Simulation summary

MS-B86bl run on InGa₂AsSb₂ [I4̄m2, no. 119] finished: energy of formation = -0.1 eV per atom
r²SCAN run on ScCuS₂ [R3m, no. 160] finished: static permittivity = 17
GGA-PBEsol run on CaZnMg₂O₄ [Pmm2, no. 25] finished: mean electronic relative permittivity = 4.000, long-wavelength refractive index (mean over directions) = 2.000
GGA-PBEsol run on Au₃Cu [Pm3̄m, no. 221], under biaxial strain of -2% in the (110) plane finished: volume = 16 Å³ per atom [observed: unstrained Au3Cu (Pm-3m): volume = 17.07 Å³/atom (diffraction)]